First-principles data

Li3NiOF3 (No. 123) was studied in r2SCAN+U, where its largest atomic moment equals 1.67 μB, its magnetisation equals 0.00 T and its lead of parallel spins over the best other order equals -88 meV per magnetic atom.
Within GGA-PBE, Pu2RuPd (P4/mmm) is found to have a largest atomic moment of 5.03 μB, a magnetisation of 1.41 T, a size of the spin polarisation at Fermi level of 90 % and a lead of parallel spins over the best other order of 10 meV per magnetic atom.
Within r2SCAN+U, SrFeO2F (No. 123) is found to have a largest atomic moment of 3.90 μB, a magnetisation of 0.00 T and a lead of parallel spins over the best other order of -263.7 meV per magnetic atom.
Within r2SCAN+rVV10, CrI2 (No. 148) is found to have a largest atomic moment of 3.83 μB, a magnetisation of 0.49 T, a size of the spin polarisation at Fermi level of 100 % and a lead of parallel spins over the best other order of 11 meV per magnetic atom. Measurements on CrI2 (Cmc21) find an ordered moment of 2.95 μB (for Cr, 8 K, time-of-flight neutron powder diffraction).
Sc6AlSn (No. 187) was studied in GGA-PBE, where its largest atomic moment equals 0.32 μB, its magnetisation equals 0.18 T, its size of the spin polarisation at Fermi level equals 16 % and its lead of parallel spins over the best other order equals 2 meV per magnetic atom.
Within r2SCAN+rVV10, CuO (No. 84) is found to have a largest atomic moment of 0.62 μB, a magnetisation of 0.29 T and a size of the spin polarisation at Fermi level of 8 %. Measurements on CuO (monoclinic tenorite, AF1 collinear AFM phase, C2/c) find an ordered moment of 0.68 μB (for Cu, neutron diffraction).
Within r²SCAN, Sm3ReC (Pmmm) (remark: 4f moments left out) is found to have a largest atomic moment of 0.58 μB, a magnetisation of 0.00 T, a size of the spin polarisation at Fermi level of 0.0 % and a lead of parallel spins over the best other order of -18 meV per magnetic atom.
MnSnCl4 (No. 43) was studied in r2SCAN+U, where its largest atomic moment equals 4.50 μB, its magnetisation equals 0.00 T and its lead of parallel spins over the best other order equals -12 meV per magnetic atom.
Within r²SCAN, Ca2CdIrO6 (No. 148) is found to have a largest atomic moment of 1.16 μB, a magnetisation of 0.00 T and a lead of parallel spins over the best other order of -26 meV per magnetic atom.
NiMnCl4 (No. 43) was studied in r2SCAN+U, where its largest atomic moment equals 4.46 μB, its magnetisation equals 0.00 T and its lead of parallel spins over the best other order equals -40 meV per magnetic atom.
Within r2SCAN+U+rVV10, Ca4FeO5 (No. 166) (remark: the magnetic order is undecided) is found to have a largest atomic moment of 3.55 μB, a magnetisation of 0.36 T and a lead of parallel spins over the best other order of 0.0 meV per magnetic atom.
Within r2SCAN+rVV10, Mn(OH)3 (P1) is found to have a largest atomic moment of 3.85 μB.
Within r2SCAN+rVV10, rock-salt MnSe is found to have a largest atomic moment of 4.35 μB, a magnetisation of 0.00 T and a lead of parallel spins over the best other order of -100 meV per magnetic atom.
Within r2SCAN+U, Cs2WF6 (No. 164) (remark: the magnetic order is undecided) is found to have a largest atomic moment of 0.95 μB, a magnetisation of 0.14 T and a lead of parallel spins over the best other order of 0.0 meV per magnetic atom.
Within r²SCAN, LiFeO2 (Pna21) is found to have a largest atomic moment of 3.54 μB, a magnetisation of 0.00 T and a lead of parallel spins over the best other order of -374.4 meV per magnetic atom. In experiments on LiFeO2 (tetragonal, I41/amd), the ordered moment is 4.5 μB (for Fe, 77 K).
Li2SrEuF6 (R32) was studied in r²SCAN, where its largest atomic moment equals 6.78 μB, its magnetisation equals 0.72 T and its lead of parallel spins over the best other order equals 1 meV per magnetic atom.